Computed values

Calculations on LaYLuAlO6 (R3) (1 + 1 superlattice) with GGA-PBEsol yield a hole mass (harmonic mean over directions) of 2.682 m_e. With MACE-MPA-0 (machine-learned potential), we obtain for EuCd2SbAs (P3m1) (1 + 1 superlattice) a shear modulus (Hill average) of 17.88 GPa, a Young's modulus (Hill average) of 47.40 GPa and a highest zone-centre vibration of the computed cell of 139.7 cm⁻¹. Calculations on WMoSe2S2 (P-6m2) (2 + 2 superlattice) with PBE+D3(BJ) yield a volume of 18.5 Å³/atom. Calculations on a two-dimensional crystal of ZnAl2S4 (two layers, turned 180°, S over S) with r²SCAN yield a density of states within about 0.2 eV of the Fermi level of 0.121 states/eV per atom. With LDA, we obtain for LiInAu2B4C4 (P-3m1) (1 + 1 superlattice) a density of states within about 0.4 eV of the Fermi level of 0.307 states/eV per atom. Calculations on MnRuO3 (R3c) with GGA-PBEsol yield a density of states within about 0.4 eV of the Fermi level of 0.489 states/eV per atom, a spin polarisation near the Fermi level of 64.07 % and a largest spin moment on one atom of 3.264 μB. With GGA-PBE, we obtain for MnFeS2O8 (C2/m) (1 + 1 superlattice) an energy of formation of -1.32 eV/atom. With GGA-PBE, we obtain for CuPt (P4/nmm) (2 + 2 superlattice) a volume of 13.8 Å³/atom. With r²SCAN, we obtain for Pb3CdTe2Se2 (Cm) (1 + 1 superlattice) a density of 7.835 g/cm³, a mean distance to the nearest neighbour of 3.022 Å, a lattice constant a of 14.59 Å, a lattice constant b of 4.412 Å, a lattice constant c of 7.672 Å and a β of the conventional cell of 100.1 °. Calculations on Co2Pd2GeSi3 (Pm) with SevenNet-0 (machine-learned potential) yield a volume of 13.7 Å³/atom. With PET-OMat-S+D3(BJ) (machine-learned potential), we obtain for Be4IBr6Cl (Pm) (1 + 1 superlattice) a shear modulus (Hill average) of 6.34 GPa, a Young's modulus (Hill average) of 15.82 GPa and a Poisson's ratio (Hill average) of 0.247. Calculations on a two-dimensional crystal of MoSSe (two layers, turned 180°, S over Mo) with PBE+D3(BJ) (remark: doubtful) yield an electron affinity of 3.58 eV. Calculations on In2AlGaSb2As2 (Pm) (1 + 1 superlattice) with GGA-PBEsol yield a volume of 28.6 Å³/atom. With PBE0@PBE, we obtain for a two-dimensional crystal of Bi2Se2Te (two layers, turned 180°, Se over Bi) an electron affinity of 4.29 eV. Calculations on a sheet of ZrNBr with HSE yield an ionization energy of 6.95 eV. With GGA-PBE, we obtain for half-Heusler TiPtGe (F-43m) an energy of formation of -0.85 eV/atom. Calculations on NbMoSSeTe2 (P3m1) (1 + 1 superlattice) with LDA (remark: doubtful: it includes the strain energy of another functional's geometry) yield an energy of formation of -0.63 eV/atom. With GGA-PBEsol, we obtain for LiAsSe2 (Cm) a lattice constant a of 5.443 Å, a lattice constant b of 5.363 Å, a lattice constant c of 5.647 Å, a density of 4.840 g/cm³, a mean distance to the nearest neighbour of 2.469 Å and a β of the conventional cell of 93.22 °. Calculations on In4AsPSb2 (P222) (3 + 3 superlattice) with GGA-PBEsol yield a mean distance from P to its 4 nearest neighbours of 2.598 Å. With GGA-PBEsol, we obtain for Ag2InSn (P2/c) (4 + 4 superlattice) a density of 9.065 g/cm³, a mean distance to the nearest neighbour of 2.909 Å, a lattice constant a of 4.860 Å, a lattice constant b of 13.02 Å, a lattice constant c of 5.633 Å and a β of the conventional cell of 112.6 °. Calculations on a two-dimensional crystal of PtSe2 (two layers, turned 180°, Se over a deeper Se) with PBE+D3(BJ) (remark: doubtful) yield an ionization energy of 4.93 eV. Calculations on Ir2Pd3 (Immm) with MACE-MPA-0 (machine-learned potential) yield an energy of formation of 0.15 eV/atom. With PET-OMat-S (machine-learned potential), we obtain for TiVCrN3 (P-3m1) a bulk modulus of 261 GPa. Experiment gives CsI (Pm-3m) a volume of 47.62 Å³/atom (diffraction). Calculations on B2 CsI with AM05 yield a volume of 49.4 Å³/atom. With HSE, we obtain for a two-dimensional crystal of WTe2 (remark: doubtful: the step to a band edge, which was taken from another method's bands, may not hold here) a calculated smallest direct gap of 1.626 eV. Calculations on a two-dimensional crystal of Sb2Se3 (two layers, turned 180°, Se over Se) with PBE+D3(BJ) yield an ionization energy of 5.21 eV. With GGA-PBEsol, we obtain for Zn2SSe (P-4m2) a calculated band gap of 1.56 eV. Calculations on Pd2GeSi (Pmc2_1) with GGA-PBE yield an energy of formation of -0.48 eV/atom. With HSE, we obtain for a two-dimensional crystal of InGaSe2 a calculated smallest direct gap of 2.530 eV. With PBE+D3(BJ), we obtain for Sb4S2TeSeI4 (Pm) (1 + 1 superlattice) a volume of 30.8 Å³/atom. With LDA, we obtain for Ge4SSeTe2 (Pm) a volume of 23.7 Å³/atom. Calculations on a two-dimensional crystal of WSSe (two layers, parallel, S over a hollow) with MACE-MPA-0+D3(BJ) (machine-learned potential) yield a binding energy of the two layers of 0.526 J/m².